- La2Au3Al4Ge in P-4m2, #115, uniaxial strain ∥ [100]: -1%: DFT (PBEsol) density of states within about 0.2 eV of the Fermi level 0.382 states/eV per atom, energy relative to the unstrained cell 0.585 meV/atom, uniaxial stress, positive in tension -0.975 GPa
- CaTeF6 in Immm, #71, cell parameters taken from SrTeF6: DFT (PBEsol) mean distance to the nearest neighbour 2.156 Å, mean distance from the Ca site to its 6 nearest neighbours 2.357 Å
- Cd5PbS3Se3 in P3m1, #156: PBEsol+D3(BJ) theoretical band gap 0.83 eV
- HfPd2In in P4/mmm, +1.5% uniaxial strain along [100]: HSEsol density of states within about 0.2 eV of the Fermi level 0.350 states/eV per atom, mean Fermi velocity 5.339 10⁵ m/s, energy relative to the unstrained cell 0.618 meV/atom, uniaxial stress, positive in tension 1.053 GPa
- LaFeO3 in P4/mbm: HSE06 hybrid DFT net magnetic moment 1.00 μB per atom [measured: LaFeO3 (orthorhombic perovskite, Pnma): saturation moment per atom = 0.0088 μB (single crystal, in a saturating field, weak ferromagnetic moment of canted antiferromagnet)]
- Ca2Au2GaSn3 in Cm, #8, external pressure of 0.5 GPa: r2SCAN meta-GGA density of states within about 0.2 eV of the Fermi level 0.278 states/eV per atom
- C6H12N2Te4 in P-1, #2: rMGGAC mean electron effective mass 2.00 electron masses
- ZnGaF5 in Immm, #71: GLLB-SC hole mass (harmonic mean over directions) 3.754 m_e
- MgZrPd2 in P63/mmc: RPA@r2SCAN formation energy -0.67 eV per atom
- Pb4Si7C in Pm, #6: r2SCAN meta-GGA density 6.078 g/cm³, mean distance to the nearest neighbour 2.338 Å, lattice constant a 8.955 Å, lattice constant b 3.249 Å, lattice constant c 9.853 Å, β of the conventional cell 98.58 °
- C6H9N5Pd in P-1, #2, external pressure of 2 GPa: HSE06+D3(BJ) (remark: doubtful) hole mass (harmonic mean over directions) 3.136 m_e
- MgTiBr6 in R-3, #148: DFT (PBEsol) mean electron effective mass 1.97 electron masses
- Ni3AgCu2Al2 in Pmmm, #47: DFT (PBEsol) theoretical band gap 0.00 eV
- Ca3HfTiMnO9 in P3m1: MACE-MPA-0 (machine-learned potential) (remark: without LO-TO splitting) highest zone-center phonon frequency 865 cm⁻¹
- HfSnPt2Te8 in P2/m: DFT-LDA density of states within about 0.4 eV of the Fermi level 0.406 states/eV per atom
- TiV2Mn in Fm-3m, #225, cell parameters taken from TiV2Mo: MS0 (remark: doubtful) density of states within about 0.2 eV of the Fermi level 0.597 states/eV per atom, mean Fermi velocity 1.737 10⁵ m/s, spin polarisation near the Fermi level -83.45 %, largest spin moment on one atom 2.977 μB
- PdNb2Te6 in C2/m: vdW-DF-cx density of states within about 0.2 eV of the Fermi level 0.298 states/eV per atom
- CCl3F3Si in C2/m, #12, external pressure of 2 GPa: HSE06+D3 volume 18.5 Å³ per atom [measured: CCl3F3Si (C2/m) at ambient pressure: volume = 21.24 Å³/atom (diffraction)]
- ordered Ta0.5Nb0.5Co2 in P63mc, #186, ferromagnetically ordered: BEEF-vdW (remark: doubtful) formation energy -0.15 eV per atom
- Na2SnH5F in I4mm, #107: SevenNet-0 (machine-learned potential) (remark: doubtful: it relaxed to a cell whose proportions differ from the given one's by over 8%) shear modulus (Hill average) 9.35 GPa, Young's modulus (Hill average) 24.75 GPa, elastic constant C11 45.17 GPa, elastic constant C12 14.28 GPa, elastic constant C13 14.56 GPa, elastic constant C33 34.88 GPa
- CuGa4MnSe8 in R3m, +4.5% biaxial strain in the (0001) plane: DFT (PBEsol) strain normal to the (0001) plane -2.961 %
- C2H9N11O8 in C2/c, #15, external pressure of 1 GPa: rVV10 (remark: doubtful: two programs disagree under rVV10) hole mass (harmonic mean over directions) 4.782 m_e
- Ag3Cd2SbO6 in C2/m, #12: r2SCAN meta-GGA bulk modulus 112 GPa
- LaTiO3 in Imma, #74, cell parameters taken from LaGaO3: HSEsol theoretical band gap 0.00 eV [measured: unstrained LaTiO3 (orthorhombic perovskite, Pbnm, Pnma): band gap = 0.2 eV]
- RuCoPtAl in F-43m, #216: PET-OMat-S (machine-learned potential) (remark: without LO-TO splitting) highest zone-center phonon frequency 261 cm⁻¹
- WCo7 in I4/mmm, #139: PET-OMat-S (machine-learned potential) elastic constant C44 160.1 GPa, Poisson's ratio (Hill average) 0.259, longitudinal speed of sound in a polycrystal 5.531 km/s, transverse speed of sound in a polycrystal 3.156 km/s, elastic Debye temperature 465.9 K
- C10Br8 in P21/c, #14: SevenNet-0+D3(BJ) (machine-learned potential) lowest optical phonon at the zone centre (negative if imaginary) 19.42 cm⁻¹
- TaCo in Pm-3m, #221, (001) biaxial strain, ε = -2%: PET-OMat-S (machine-learned potential) (remark: not the ground state) volume 14.4 Å³ per atom
- YPt2Ge2 in I4/mmm, #139: DFT (PBEsol) volume 18.1 Å³ per atom
- SnTe2 in Pa-3, #205, Pbca prior to optimization: DFT-LDA energy relative to the pyrite structure 0.000 meV/atom
- Ti4Ru2Fe4Ir2Zn3Ga in Fmm2, #42: r2SCAN meta-GGA (remark: doubtful) volume 13.7 Å³ per atom
- Ba3La6CoCu2 in P-31c: r2SCAN meta-GGA formation energy 0.06 eV per atom